Simulation summary

Cu2 Mg1 Nd2 [P4/mbm] / GGA-PBEsol / net spin moment: 1.48 Bohr magnetons per atom
Ba2 O6 Pb1 Zr1 [P4/mmm], -1% uniaxial deformation along [110] / GGA-PBEsol / elastic strain energy: 1.036 meV atom⁻¹ / σ_uniaxial (tensile > 0): -2.033 GPa
Hf3 S1 Se5 [R3], -0.5% equibiaxial strain in (0001) / optB88-vdW / m_h* (harmonic average over directions): 0.283 mₑ / elastic strain energy: 0.569 meV atom⁻¹ / mean in-plane normal stress in the tension-positive convention: -0.728 GPa
W3Mo5N8 [P3m1] / GGA-PBE / cell volume per atom: 10.2 Å^3/atom
ordered ZnS0.5Se0.5 [P3m1], +1% biaxial strain in (0001), no Poisson relaxation / GGA-PBE / static ε_r: 10.2
ordered CdS0.25Se0.25Te0.5 [P3m1] / r²SCAN / heat of formation: -0.63 eV per atom
Ba2TiSnO6 [Fm-3m] / r²SCAN / cell volume per atom: 13.4 Å^3/atom
Se [Pm-3m] / DFT-LDA / cell volume per atom: 21.2 Å^3/atom; vs experimental value: Se (P21/c): volume = 30.13 Å³/atom (diffraction)
Ga2O2Se [I4/mmm] / GGA-PBE / cell volume per atom: 13.9 Å^3/atom
Nb7CrN8 [P-3m1] / SevenNet-l3i5 (machine-learned potential) / bulk modulus B: 263 GPa
K3Sb [P63/mmc], at 4 GPa / HSE06@PBE / calculated minimum direct energy gap: 1.412 eV; vs experimental value: K3Sb (hexagonal, Na3As type, P63/mmc): band gap = 1.1 eV (n-type)
N5 Nb2 Ti2 Zr1 [R3m] / GGA-PBE / cell volume per atom: 10.6 Å^3/atom
Be1 Hf1 Si1 [P63/mmc] / MACE-MPA-0 (machine-learned potential) / heat of formation: -0.66 eV per atom
Cu1 Se1 [F-43m] / GGA-PBE / density of electronic states g(E) within roughly 0.2 eV on either side of the Fermi level: 0.785 states/eV per atom / Fermi-surface average of v_F: 5.406 10⁵ m/s
Mo1 Nb1 [Cmm2], -1% equibiaxial strain in (001) / LAK / calculated band gap: 0.00 eV
IrPtAl2 [P4/mmm], on the lattice of CoPtAl2 / RPBE / density of electronic states g(E) within roughly 0.2 eV on either side of the Fermi level: 0.483 states/eV per atom / Fermi-surface average of v_F: 4.348 10⁵ m/s